DFT results

| Formula | Symmetry | Case | Method | Result | measured |
|---|---|---|---|---|---|
| K2O6Pd3 | P-1, no. 2 | - | r²SCAN | E_form -0.86 eV/atom | - |
| SrLaAlO4 | I4mm | - | r²SCANh | theoretical electronic band gap 4.37 eV | - |
| Ne2LuInF6 | Fm-3m | - | r²SCAN | cell volume per atom 14.9 A^3/atom | - |
| potassium orthovanadate (K3VO4) | Fmm2, no. 42 | spin-unpolarized | r²SCAN | cell volume per atom 17.4 A^3/atom | K3VO4 (I-42m): volume = 17.82 Å³/atom (diffraction) |